DFT results

r2SCAN-L gives Cu₃Ni₃Sn₂ (space group Pm, no. 6) an average DOS within approximately ±0.2 eV of the Fermi level of 0.484 states/eV per atom.
optB88-vdW predicts that Zr₂Ti₂Hg (space group Cmmm, no. 65) has an average DOS within approximately ±0.2 eV of the Fermi level of 1.214 states/eV per atom.
GGA-PBEsol predicts that AgPd₄Sn (space group F4̄3m, no. 216) (lattice fixed to that of AgCu₄Sn) has an average DOS within approximately ±0.2 eV of the Fermi level of 0.518 states/eV per atom, a VRH shear modulus G of 74.91 GPa, an E_Hill of 209.9 GPa, an elastic modulus C11 of 426.7 GPa, an elastic modulus C12 of 315.7 GPa and an elastic modulus C44 of 91.55 GPa.
GGA-PBEsol predicts that RhPt₅Ru₄ (space group P4/mmm, no. 123) (lattice fixed to that of RhPt₅Cu₄) (remark: doubtful) has an average DOS within approximately ±0.2 eV of the Fermi level of 1.267 states/eV per atom.
MS2 gives V₆AgAu (space group Pm3̄, no. 200) an average DOS within approximately ±0.2 eV of the Fermi level of 1.525 states/eV per atom.
GGA-PBEsol gives Ti₃Ru₂Cu (space group P4/mmm, no. 123) (uniaxially strained by +2.4% along [001]) an average DOS within approximately ±0.2 eV of the Fermi level of 0.697 states/eV per atom, an elastic strain energy of 3.727 meV atom⁻¹ and a tension-positive uniaxial stress of 3.880 GPa.
LDA gives NbC (space group Fm3̄m, no. 225) (lattice fixed to that of HfC) an average DOS within approximately ±0.2 eV of the Fermi level of 0.401 states/eV per atom, a Fermi velocity averaged over the Fermi surface of 7.518 10⁵ m/s, a VRH shear modulus G of 172.2 GPa, an E_Hill of 413.1 GPa, an elastic modulus C11 of 496.1 GPa and an elastic modulus C12 of 95.57 GPa. As measured, unstrained NbC (Fm-3m) has a shear modulus of 167 GPa (average shear modulus) and a Young's modulus of 580 GPa. As measured, unstrained NbC (rock salt, Fm-3m) has a C11 of 620 GPa (single crystal) and a C12 of 200 GPa (single crystal).
LDA (VWN) predicts that Ag9Cu (space group Pmmm) (remark: doubtful: the k-mesh, or the interpolation on it, may be too coarse) has an average DOS within approximately ±0.2 eV of the Fermi level of 0.256 states/eV per atom.
HSE predicts that SrTeSe₂ (space group P4mm, no. 99) (remark: doubtful: the k-mesh, or the interpolation on it, may be too coarse) has an average DOS within approximately ±0.2 eV of the Fermi level of 0.077 states/eV per atom.
HSE predicts that Hf5Fe4Au (space group P4/mmm) has an average DOS within approximately ±0.2 eV of the Fermi level of 0.266 states/eV per atom.
r2SCAN+D3(BJ) predicts that Re2VS4Te2 (space group P3m1) has an average DOS within approximately ±0.2 eV of the Fermi level of 0.462 states/eV per atom, a spin polarisation in the vicinity of the Fermi level of -8.97 % and a highest spin moment of any atom of 1.009 μB.
HSE12 predicts that NiCu6 (space group C2/m) (-0.75% uniaxial strain along [010]) has an average DOS within approximately ±0.2 eV of the Fermi level of 0.257 states/eV per atom, an elastic strain energy of 0.214 meV atom⁻¹ and a tension-positive uniaxial stress of -0.690 GPa.
HSE12 gives PdCu₂Al₃ (space group P4/mmm, no. 123) an average DOS within approximately ±0.2 eV of the Fermi level of 0.155 states/eV per atom.
GGA-PBEsol gives Nb₄W₅Mo (space group P4/mmm, no. 123) (uniaxially strained by -1.6% along [100]) an average DOS within approximately ±0.2 eV of the Fermi level of 0.494 states/eV per atom, an elastic strain energy of 4.964 meV atom⁻¹ and a tension-positive uniaxial stress of -5.835 GPa.
GGA-PBEsol gives K₂Al₂O₂TeS (space group Pmm2, no. 25) an average DOS within approximately ±0.2 eV of the Fermi level of 0.171 states/eV per atom.
BEEF-vdW gives SrAuGe₂ (space group Cmcm, no. 63) (biaxially strained by +2% in the (001) plane) an average DOS within approximately ±0.2 eV of the Fermi level of 0.353 states/eV per atom.
LDA gives NbPt₂Al₅ (space group I4/mmm, no. 139) an average DOS within approximately ±0.2 eV of the Fermi level of 0.415 states/eV per atom.
WC gives Sc₅Ag₄In (space group P4/mmm, no. 123) (biaxially strained by +2.25% in the (001) plane) an average DOS within approximately ±0.2 eV of the Fermi level of 0.928 states/eV per atom.
PBEsol+SOC gives CuFeBi (space group P4/nmm, no. 129) an average DOS within approximately ±0.2 eV of the Fermi level of 0.454 states/eV per atom, a highest spin moment of any atom of 2.481 μB and a largest single-atom μ_orb (magnitude) of 0.116 μB.
GGA-PBEsol gives Fe₃Sn₂ (space group R3̄m, no. 166) (uniaxially strained by +1% along [0001]) an average DOS within approximately ±0.2 eV of the Fermi level of 0.548 states/eV per atom, a spin polarisation in the vicinity of the Fermi level of 11.04 %, a highest spin moment of any atom of 2.067 μB, an elastic strain energy of 0.697 meV atom⁻¹ and a tension-positive uniaxial stress of 1.702 GPa. Experiment gives unstrained Fe3Sn2 (R-3m) an ordered moment of 2.1 μB (single crystal, for Fe, 5 K, saturation magnetization per Fe).
r2SCAN+SOC predicts that Hf₅Se₄ (space group I4/m, no. 87) (lattice fixed to that of Hf₅Te₄) has an average DOS within approximately ±0.2 eV of the Fermi level of 0.635 states/eV per atom.
PBEsol+SOC predicts that CeIrAl4Ga2 (space group P4/mmm) (at 1.5 GPa) has an average DOS within approximately ±0.2 eV of the Fermi level of 1.207 states/eV per atom.
GGA-PBEsol gives Nb₂Se₃ (space group P2₁/m, no. 11) an average DOS within approximately ±0.2 eV of the Fermi level of 0.441 states/eV per atom.
r2SCAN+rVV10 gives ZrPt₂Se₃Te₃ (space group P3m1, no. 156) an average DOS within approximately ±0.2 eV of the Fermi level of 0.214 states/eV per atom.